First-principles data

At the a fit to the RPA's screening (on r2SCAN's bands) level, RbSr2NCl2 (P-3m1) shows a screening parameter of 1.26 Å⁻¹.
According to r²SCAN, the (112) surface of CaPdAs (I41md) (remark: on the Pd side of (112), next to Pd) has a r2SCAN H2* dissociation barrier of 0.00 eV and a TS energy for H2 bond scission calculated with the r2SCAN meta-GGA of -0.13 eV.
According to HSE, trilead tetraoxide (Pb3O4) (P42/mbc) has a calculated minimum vertical gap between the valence and conduction bands of 2.18 eV.
At the r²SCAN level, CoRuSi2 (P21) shows a shear modulus μ of 121 GPa and an E of 306 GPa.
According to r2SCAN+U, YW2MoO8 (P2/c) has a total magnetic moment per atom of 0.00 μ_B/atom.
According to r²SCAN, the (111) facet of TaNi5Be2 (P4/mmm) (NM calculation) has a work function φ of 4.62 eV.
According to r2SCAN+D4, LaAlN2 (I-42d) has a volume per atom of 14.0 A^3/atom.
Experimentally, Ta2O5 (Pmmm) has a volume of 12.73 Å³/atom (diffraction). At the r2SCAN+rVV10 level, B-ditantalum pentoxide shows a volume per atom of 11.8 A^3/atom.
At the r²SCAN level, Hf2PdPtAlSb (R3m) shows a total magnetic moment per atom of 0.00 μ_B/atom.
According to r²SCAN, Sc2SiTe (Cmcm) has a ρ of 4.61 g/cm^3, an energy relative to the most stable decomposition products of 27 meV/atom, an E_coh of 4.84 eV/atom and a density of states at the Fermi energy of 0.46 per eV per atom.
At the RPBE level, the (001) facet of Mo3GaSi5 (C2) (slab: large) shows a DFT-RPBE adsorption energy E_ads of H of -0.20 eV, an OH adsorption energy (RPBE) of -0.46 eV and a DFT-RPBE adsorption energy of atomic hydrogen minus that of OH of 0.26 eV.
At the HSE level, RaSn2Se5 (Pbam) shows a calculated energy band gap of 0.65 eV.
According to r²SCAN, the (001) facet of Nb3Ag (P4/nmm) has a surface energy of 1.40 J/m^2.
At the r2SCAN+U level, Mn8Sb16O33 (Pm) shows an E_form of -1.65 eV/atom.
At the r²SCAN level, Au2Ta12N11 (R-3m) shows an E_form of -1.17 eV/atom.
At the r²SCAN level, Zr3P2S2 (Cmmm) shows a shear modulus μ of 64 GPa and an E of 159 GPa.